DFT results

| Compound | Symmetry | System | Theory | Calculated direct gap E_g,dir [eV] | observed |
|---|---|---|---|---|---|
| Rb2AgBiCl6 (rubidium silver bismuth chloride) | Fm-3m | - | HSE06@PBE | 3.908 | - |
| BaTe (barium telluride) | Fm-3m | in the unit cell of PbTe | PBE0 | 2.326 | - |
| rock-salt lead(II) sulfide | - | - | B3LYP | 1.471 | smallest direct gap 0.41 eV (rocksalt, 300 K) |
| rock-salt barium sulfide | - | (001) biaxial strain, ε = +1% | HSE | 3.238 | unstrained BaS (NaCl type, Fm-3m): smallest direct gap 3.94 eV (single crystal, 2 K, direct gap at X point) |
| wurtzite silicon carbide | - | (0001) biaxial strain, ε = +3% | PBEsol+D3(BJ) | 3.445 | unstrained SiC (3C, F-43m): smallest direct gap 6.0 eV (298 K) |
| clausthalite (lead selenide) | - | - | HSE06@PBE | 0.571 | smallest direct gap 0.29 eV (rocksalt, 300 K, direct) |
| MgO (magnesium oxide) | - | - | PBE+D3(BJ) | 4.421 | band gap 7.8 eV |
| wurtzite beryllium oxide | P6_3mc | under biaxial strain of -1.5% in the (0001) plane, other dimensions fixed | GGA-PBE | 7.730 | unstrained BeO (P63mc): band gap 10.6 eV |
| TlYS2 | R-3m | - | GGA-PBEsol | 2.317 | - |
| Li3As (lithium arsenide) | P6_3/mmc | +3% uniaxial deformation along [0001] | B3LYP | 2.889 | - |
| fluorite-type strontium chloride | Fm-3m | pressurized to 4.5 GPa | HSE06@PBE | 6.758 | SrCl2 (Fm-3m) at ambient pressure: band gap 7.5 eV |
| zinc-blende ZnS | F-43m | -2.4% uniaxial deformation along [111] | mBJ | 3.726 | unstrained ZnS (zinc blende, F-43m): band gap 3.7 eV |
| hexagonal InGaO3 | P6_3/mmc | -1.6% uniaxial deformation along [0001] | HSE06@PBE | 3.430 | unstrained InGaO3 (β-Ga2O3 type, C2/m): band gap 3.3 eV (approximate) |
| Sr2NCl (strontium nitride chloride) | R-3m | - | GGA-PBEsol | 1.774 | - |
| CuAu-ordered GaAlN2 | P-4m2 | - | HSE | 4.178 | - |
| HfSiO4 (hafnium silicate) | I4_1/amd | - | RPBE | 5.793 | - |
| zinc-blende cadmium selenide | - | (001) biaxial strain, ε = +1.6% | GLLB-SC | 1.318 | unstrained CdSe (sphalerite, F-43m): band gap 1.7 eV (300 K, direct) |
| RbO3Cl | R3m | in the unit cell of RbO3Br | r²SCAN | 5.830 | - |
| wurtzite AlN | P63mc | -0.5% biaxial strain in the (0001) plane | GW (G₀W₀@PBE) | 5.880 | unstrained AlN (hexagonal, P63mc): band gap 6.28 eV (0 K) |
| AlBN2 | P-4m2 | +1.5% shear strain between [001] and [100] | GW (G₀W₀@PBE) | 4.583 | - |
| HfSe2 (hafnium diselenide) | P2_1/c | - | HSE06@PBE | 1.630 | HfSe2 (1T, P-3m1): smallest direct gap 2.02 eV (reflectivity) |
| rock-salt RbCl | Fm-3m | - | GGA-PBEsol | 4.901 | band gap 8.5 eV |
| O3-sodium cobalt oxide | R-3m | pressurized to 10 GPa | GGA-PBEsol | 1.014 | - |
| SiO2 (silica) | I4_1/amd | - | revPBE+D3(BJ) | 7.118 | SiO2 (P42/mnm): optical gap 8.75 eV (single crystal, 290 K, optical absorption threshold) |